Simulation summary

Formula  Space group  Case  Method  Calculated bandgap energy [eV]  experiment
Cd3SeTe2  Cm, #8  -  PBEsol  0.47  -
Ge3Si3N8  P-6  -2% biaxial strain in the (0001) plane  LDA  3.36  -
LaYO3  P3m1, #156  -  GW (G₀W₀@PBEsol)  5.89  -
monoclinic Ga2S3  -  +6.75% shear strain between [100] and [010]  PBE+D3  1.58  unstrained Ga2S3 (monoclinic, Cc): band gap 3.05 eV (single crystal, 300 K, thermoreflectance)
SrMn2As2  P-3m1, #164  spins ferromagnetic  WC  0.00  -
ScGaTa2O8  Imm2, #44  at 10 GPa  rev-vdW-DF2  2.47  -
TiGe2O6  C2, #5  +1.5% uniaxial strain along [001]  PBEsol  4.12  -
SnPS3  -  2D slab  HSE06@PBE  2.27  -